DFT results

With DFT-r2SCAN, we obtain for tetragonal ordered GaP0.5As0.5 (P-4m2) a lowest q = 0 optical phonon frequency ν_opt (minus sign if imaginary) of 75.30 1/cm, an average ε∞ of 10.36 and an isotropically averaged refractive index n(λ → ∞) of 3.218.
With PET-MAD-S 1.6+D3(BJ) (machine-learned potential), we obtain for hexagonal ordered W0.5Mo0.5O2 (P-6m2) (+1% uniaxial strain along [1-100]) a lowest q = 0 optical phonon frequency ν_opt (minus sign if imaginary) of 23.24 1/cm.
Calculations on Ir3Pd (Pm-3m) with PET-OMat-S (machine-learned potential) yield a lowest q = 0 optical phonon frequency ν_opt (minus sign if imaginary) of 110.6 1/cm.
With SevenNet-0 (machine-learned potential), we obtain for SiGe (Imm2) (+2% biaxial strain in the (001) plane) a lowest q = 0 optical phonon frequency ν_opt (minus sign if imaginary) of 71.39 1/cm.
Calculations on rhombohedral PbSnTe2 (R-3m) with MS2 yield a lowest q = 0 optical phonon frequency ν_opt (minus sign if imaginary) of 37.81 1/cm.
Calculations on w-BN (P6_3mc) (+1% uniaxial strain along [11-20]) with DFT-PBEsol yield a lowest q = 0 optical phonon frequency ν_opt (minus sign if imaginary) of 466.7 1/cm and an average ε∞ of 4.650. Measurements on unstrained BN (F-43m) find an electronic permittivity of 4.5.
With DFT-PBEsol, we obtain for rock-salt LaP (Fm-3m) (+2.4% biaxial strain in the (001) plane) a lowest q = 0 optical phonon frequency ν_opt (minus sign if imaginary) of 128.2 1/cm.
With MACE-MPA-0 (machine-learned potential), we obtain for tetragonal Pb2TiSnO6 (I4mm) a lowest q = 0 optical phonon frequency ν_opt (minus sign if imaginary) of 31.23 1/cm.
Calculations on trigonal Zn3SSe2 (P3m1) (-0.5% uniaxial strain along [1-100]) with DFT-PBEsol yield a lowest q = 0 optical phonon frequency ν_opt (minus sign if imaginary) of 47.10 1/cm, an average ε∞ of 6.975 and an isotropically averaged refractive index n(λ → ∞) of 2.641.
Calculations on rhombohedral Ca2PI (R-3m) (+2.4% uniaxial strain along [11-20]) with DFT-PBE yield a lowest q = 0 optical phonon frequency ν_opt (minus sign if imaginary) of 57.06 1/cm, an average ε∞ of 5.898 and an isotropically averaged refractive index n(λ → ∞) of 2.429.
Calculations on monoclinic LaSc4InN6 (C2/m) with MACE-MPA-0+D3(BJ) (machine-learned potential) yield a lowest q = 0 optical phonon frequency ν_opt (minus sign if imaginary) of 97.48 1/cm.
Calculations on an ultrathin sheet of AlCl3 (+1% biaxial strain in its plane) with DFT-PBE yield a lowest q = 0 optical phonon frequency ν_opt (minus sign if imaginary) of 103.1 1/cm.
Calculations on orthorhombic YGaAlN3 (Imm2) with DFT-PBE yield a lowest q = 0 optical phonon frequency ν_opt (minus sign if imaginary) of -220.7 1/cm, an average ε∞ of 8.408 and an isotropically averaged refractive index n(λ → ∞) of 2.900.
Calculations on hcp Zn (P6_3/mmc) with DFT-r2SCAN yield a lowest q = 0 optical phonon frequency ν_opt (minus sign if imaginary) of 79.13 1/cm.
With PET-OMat-S (machine-learned potential), we obtain for tetragonal Co2PCl (P-4m2) a lowest q = 0 optical phonon frequency ν_opt (minus sign if imaginary) of 111.7 1/cm.
With PET-OMat-S (machine-learned potential), we obtain for tetragonal PbSiGe2 (P-4m2) a lowest q = 0 optical phonon frequency ν_opt (minus sign if imaginary) of 51.39 1/cm.
Calculations on 12R-PbI2 (R-3m) with rVV10 yield a lowest q = 0 optical phonon frequency ν_opt (minus sign if imaginary) of 18.08 1/cm.
Calculations on trigonal TeSe (P3_221) (-0.8% biaxial strain in the (0001) plane) with PET-OMat-S+D3(BJ) (machine-learned potential) yield a lowest q = 0 optical phonon frequency ν_opt (minus sign if imaginary) of 40.35 1/cm.
With SevenNet-0 (machine-learned potential), we obtain for Ge3Si (R3m) (+1.2% biaxial strain in the (11-20) plane) a lowest q = 0 optical phonon frequency ν_opt (minus sign if imaginary) of 73.25 1/cm.
Calculations on AgCuCl2 (R3m) (at 1.5 GPa) with DFT-PBE yield a lowest q = 0 optical phonon frequency ν_opt (minus sign if imaginary) of 16.11 1/cm.
With MACE-MPA-0 (machine-learned potential), we obtain for RbKO (P4/nmm) a lowest q = 0 optical phonon frequency ν_opt (minus sign if imaginary) of -29.48 1/cm.
With DFT-PBEsol, we obtain for hcp Pd (P6_3/mmc) a lowest q = 0 optical phonon frequency ν_opt (minus sign if imaginary) of 73.05 1/cm.
With PBE+D3(BJ), we obtain for orthorhombic Zr2N2ClBr (Pmm2) (+0.8% biaxial strain in the (001) plane) a lowest q = 0 optical phonon frequency ν_opt (minus sign if imaginary) of 56.81 1/cm and an average ε∞ of 5.670.
Calculations on epsilon-FeSi (P2_13) with SevenNet-0 (machine-learned potential) yield a lowest q = 0 optical phonon frequency ν_opt (minus sign if imaginary) of 111.4 1/cm.
With DFT-PBEsol, we obtain for CaF2-type PtIn2 (on the lattice of PtSn2) a lowest q = 0 optical phonon frequency ν_opt (minus sign if imaginary) of 124.5 1/cm.
With DFT-PBE, we obtain for cubic CoPtAl2 (Fm-3m) a lowest q = 0 optical phonon frequency ν_opt (minus sign if imaginary) of 161.4 1/cm.
With rev-vdW-DF2, we obtain for omega-Zr a lowest q = 0 optical phonon frequency ν_opt (minus sign if imaginary) of 59.00 1/cm.
Calculations on monoclinic RuCoPd2Si8 (P2/m) with PET-OMat-S (machine-learned potential) (remark: doubtful: it relaxed to a cell whose proportions differ from the given one's by over 8%) yield a lowest q = 0 optical phonon frequency ν_opt (minus sign if imaginary) of 62.18 1/cm.
With DFT-PBE, we obtain for rhombohedral ordered AlAs0.5Sb0.5 (R3m) (+0.8% biaxial strain in the (10-10) plane) a lowest q = 0 optical phonon frequency ν_opt (minus sign if imaginary) of 60.55 1/cm.
Calculations on In4P2AsSb (P-4m2) (at 8 GPa) with GFN1-xTB (tight binding) yield a lowest q = 0 optical phonon frequency ν_opt (minus sign if imaginary) of -60.45 1/cm.
Calculations on HfTaO4 (P-4m2) with MACE-MPA-0 (machine-learned potential) yield a lowest q = 0 optical phonon frequency ν_opt (minus sign if imaginary) of -81.38 1/cm.
Calculations on cubic LiAl (Fd-3m) (on the lattice of LiIn) with optB86b-vdW yield a lowest q = 0 optical phonon frequency ν_opt (minus sign if imaginary) of 180.5 1/cm.